Simulation summary

Formula & Symmetry & Case & Method & Remark & Result & experiment \\
\hline
MoAg4 & I4/mmm & - & PET-MAD-S 1.6 (machine-learned potential) & without LO-TO splitting & highest zone-center phonon frequency 184 cm⁻¹ & - \\
Nb4Se3S5 & Cm & Cm order with 58% unlike pairs & HSE06+D3(BJ) & - & density of states within about 0.4 eV of the Fermi level 0.434 states/eV per atom & - \\
FeCo6Pd & Pmm2 & - & HISS & - & theoretical band gap 0.00 eV & - \\
Mg$_{2}$Hg$_{3}$ZnS$_{6}$ & P3m1 & at a pressure of 1 GPa & AM05 & - & theoretical smallest direct gap 0.763 eV & - \\
SrNiP$_{6}$ & C2/m & using the SrPdP$_{6}$ cell parameters & r2SCAN & doubtful: the gap is so narrow that the bands may be crossed or inverted & theoretical smallest direct gap 0.207 eV & - \\
UNCl & P4/nmm & - & OFR2 & - & largest spin moment on one atom 1.943 μB & - \\
Zn$_{4}$SSe$_{2}$Te & Pmm2 & - & PBEsol & doubtful & long-wavelength refractive index (mean over directions) 2.777 & - \\
ZrIr2SiGe & I4mm & - & PET-MAD-S 1.6 (machine-learned potential) & - & volume 16.1 Å³ per atom & - \\
WN & Pnma & - & r2SCAN & - & volume 10.2 Å³ per atom & WN (P-6m2): volume = 10.23 Å³/atom (diffraction) \\
Zn2Cd3Hg3Se2Te6 & P1 & - & PBEsol & doubtful: the gap is so narrow that the bands may be crossed or inverted & theoretical band gap 0.02 eV & - \\
Cd$_{5}$Cu$_{3}$ & I4mm & - & PBEsol & - & volume 16.7 Å³ per atom & - \\
CaGe$_{2}$O$_{5}$ & P$\bar{1}$ & ε$_{biax}$ = +3% in the (010) plane & PBEsol & - & energy relative to the unstrained cell 16.33 meV/atom; mean in-plane stress, positive in tension 7.441 GPa & - \\
Ta$_{2}$Mo$_{5}$ & C2/m & - & EAM (force field) & - & lowest optical phonon at the zone centre (negative if imaginary) 104.3 cm⁻¹ & - \\
Cu4Zn2SiGeS4Te4 & Amm2 & - & r2SCAN & - & lattice constant a 7.889 Å; lattice constant b 8.075 Å; lattice constant c 11.23 Å; density 5.221 g/cm³; mean distance to the nearest neighbour 2.354 Å & - \\
CaCrO2 & P4/mmm & - & LDA & not the ground state & density of states within about 0.2 eV of the Fermi level 0.679 states/eV per atom; mean Fermi velocity 2.940 10⁵ m/s; spin polarisation near the Fermi level 53.56 %; largest spin moment on one atom 1.574 μB & - \\
CrNi$_{2}$Ga & Pm$\bar{3}$m & - & PBEsol & not the ground state & density 8.491 g/cm³; mean distance to the nearest neighbour 2.456 Å; lattice constant a 5.719 Å; mean distance from the Ga site to its 8 nearest neighbours 2.497 Å & - \\
InSb$_{2}$Se$_{4}$ & C2/m & ordering with C2/m symmetry, 40% of pairs unlike & rev-vdW-DF2 & - & lattice constant a 7.114 Å; lattice constant b 4.122 Å; lattice constant c 12.85 Å; density 6.051 g/cm³; mean distance to the nearest neighbour 2.865 Å & - \\
CsRuO3 & P21/c & - & PBEsol & not the ground state & volume 20.3 Å³ per atom & - \\
C18H10F3NO6S4 & P-1 & at 3 GPa & rVV10 & - & volume 10.0 Å³ per atom & C18H10F3NO6S4 (P-1) at ambient pressure: volume = 11.74 Å³/atom (300 K, diffraction) \\
CrAuPd$_{6}$ & P4/mmm & - & PBEsol & not the ground state & density of states within about 0.2 eV of the Fermi level 1.413 states/eV per atom; spin polarisation near the Fermi level 39.18 %; shear modulus (Hill average) 58.77 GPa; Young's modulus (Hill average) 160.1 GPa; elastic constant C11 290.2 GPa; elastic constant C12 123.7 GPa & - \\
Ge$_{2}$SnSiO$_{8}$ & Imm2 & - & AM05 & - & theoretical smallest direct gap 1.842 eV & - \\
Sr2PdLiAs2 & P-6m2 & -0.5% uniaxial strain along [010] & OFR2 & - & density of states within about 0.2 eV of the Fermi level 0.510 states/eV per atom & - \\
Ga$_{2}$Al$_{2}$SbAs$_{3}$ & P3m1 & - & r2SCAN & - & hole mass (harmonic mean over directions) 0.218 m_e & - \\
Ti3Mo4 & I4/mmm & at 5 GPa & HSE06 & - & volume 15.4 Å³ per atom & - \\